{"compound": "Sc3BSn", "space_group": "Pm-3m", "method": "DFT-r2SCAN", "cell parameter a [Å]": 4.647, "measured": "a = 4.571 Å (antiperovskite)"}
{"compound": "(110) tetragonal Hf₂Zr₂TiN₅ surface", "space_group": "I4mm", "system": "4.5 Å film", "method": "DFT-PBEsol", "work function φ [eV]": 2.78}
{"compound": "hexagonal Ni₂AgIn", "space_group": "P6̄m2", "system": "Cu-on-Ag substitution (site 2 of 3), 1 in 9", "method": "r2SCAN+SOC", "remark": "doubtful: it includes the strain energy of another functional's geometry", "energy of substitution [eV]": 0.19}
{"compound": "monoclinic wolframite-type CuWO4", "space_group": "P2/c", "system": "(010) surface, 16.6 Å film", "method": "DFT-PBEsol", "remark": "not the ground state; doubtful: two programs disagree under PBEsol", "surface energy γ [J/m²]": 0.89}
{"compound": "monoclinic V₂Ti₂O₇", "space_group": "C2/m", "method": "BEEF-vdW", "computed gap between the highest occupied and lowest unoccupied levels [eV]": 0.030}
{"compound": "HfNbN2", "space_group": "P-6m2", "system": "neutral N vacancy (next to 3 Hf and 3 Nb), 48-atom cell, from the pure elements", "method": "r2SCAN+SOC", "remark": "doubtful: it includes the strain energy of another functional's geometry", "ΔEf [eV]": 3.23}
{"compound": "tetragonal Pd₃Ge", "space_group": "I4/mcm", "method": "DFT-r2SCAN", "N(E) within ~0.4 eV of EF [states/eV per atom]": 0.296}
{"compound": "rhombohedral Ba₆Ni₅O₁₅", "space_group": "R32", "system": "Co-on-Ni substitution (site 3 of 3), 1 in 5", "method": "DFT-r2SCAN", "cell parameter a [Å]": 9.941, "c-axis lattice parameter [Å]": 12.69, "mean dopant–neighbour distance over the 6 closest atoms [Å]": 1.895, "per-atom volume change ΔV/V0 [%]": -0.132}
{"compound": "cubic Ca₃SbBr₃", "space_group": "Pm3̄m", "system": "Sn-on-Sb substitution, 1 in 4", "method": "MACE-MPA-0 (machine-learned potential)", "energy of substitution [eV]": 1.62}
{"compound": "tetragonal AlSb (aluminum antimonide)", "space_group": "P4₂/mnm", "method": "DFT-PBEsol", "heat of formation [eV/atom]": -0.05, "measured": "AlSb (zincblende, F-43m): formation enthalpy -50.2 kJ/mol (300 K)"}
{"compound": "TiS3", "space_group": "P21/m", "system": "Au substituting for Ti, 1 in 8", "method": "rVV10", "remark": "doubtful: the moment doesn't fit the electron count, so bands are partly filled on this k-mesh", "computed largest spacing between adjacent energy levels near the Fermi level [eV]": 0.396, "computed gap between the highest occupied and lowest unoccupied levels [eV]": 0.000, "measured": "undoped TiS3 (P21/m): band gap 0.9 eV (77 K, photocurrent spectroscopy)"}
{"compound": "Mg2Zn4Se5Te", "space_group": "Cm", "method": "SCAN", "remark": "doubtful: it includes the strain energy of another functional's geometry", "heat of formation [eV/atom]": -0.92}